DFT results

GW (G0W0 from PBE) predicts that cubic tungsten(VI) oxide (WO₃) in No. 221 (under uniaxial strain of -4.5% in the [001] direction) has a calculated band gap Eg of 0.86 eV. In the lab, unstrained WO3 (phase not stated) shows a band gap of 2.7 eV (indirect, approximate).
DFT (PBE) predicts that tetragonal cerium silver copper germanide (CeAgCuGe₂) in No. 119 has a calculated band gap Eg of 0.00 eV.
DFT (LDA) gives tetragonal sodium copper titanium nitride (NaCuTiN₂) in No. 115 a calculated band gap Eg of 1.11 eV.
DFT (LDA) gives B2 VRu ((001) biaxial strain, ε = -1%) a calculated band gap Eg of 0.00 eV. Experiment gives unstrained VRu (CsCl type, Pm-3m) a band gap of 0 eV (a metal, no gap).
DFT (PBE) predicts that orthorhombic scandium indium aluminum nitride (Sc₂In₂AlN₅) in No. 44 has a calculated band gap Eg of 1.39 eV.
DFT (PBE) gives rhombohedral gallium aluminum oxide (Ga₃AlO₆) in No. 146 ((0001) biaxial strain, ε = +1.5%) a calculated band gap Eg of 2.74 eV. Measurements on Al0.5Ga1.5O3 (alloy, monoclinic beta, C2/m) find a band gap of 5.15 eV (film, XPS energy loss onset).
rev-vdW-DF2 gives Pb4SSe3 in Pmm2 a calculated band gap Eg of 0.32 eV.
HSEsol gives Sc2InN3 in P4/mmm (remark: doubtful: the step to a band edge, which was taken from another method's bands, may not hold here) a calculated band gap Eg of 1.18 eV.
GW (G0W0 from PBE) predicts that monoclinic GeSi₂ in No. 12 (under uniaxial strain of +2.4% in the [100] direction) has a calculated band gap Eg of 0.82 eV.
revPBE gives rhombohedral magnesium manganese aluminum sulfide (Mg₂Mn₃AlS₈) in No. 166 (in the Mg₂Mn₃AlSe₈ lattice) a calculated band gap Eg of 0.00 eV.
DFT (PBEsol) predicts that rhombohedral barium hafnium oxide (BaHf₃O₆) in No. 155 has a calculated band gap Eg of 0.00 eV.
LAK predicts that rock-salt InN in Fm-3m has a calculated band gap Eg of 0.55 eV. Experiment gives InN (P63mc) a band gap of 0.7 eV (300 K, direct).
DFT (r2SCAN) gives rhombohedral Hg₅Se₂Te₃ in No. 160 (+3% biaxial strain in (001), no Poisson relaxation) a calculated band gap Eg of 0.00 eV.
HSEsol gives rhombohedral vanadium manganese cobalt arsenide (V₂MnCoAs₂) in No. 160 ((112̄0) biaxial strain, ε = -1.5%) a calculated band gap Eg of 1.07 eV.
HSE06@PBE predicts that cubic strontium hafnium lead oxide (Sr₂HfPbO₆) in No. 225 has a calculated band gap Eg of 4.36 eV.
DFT (r2SCAN) predicts that B1 magnesium sulfide has a calculated band gap Eg of 3.45 eV.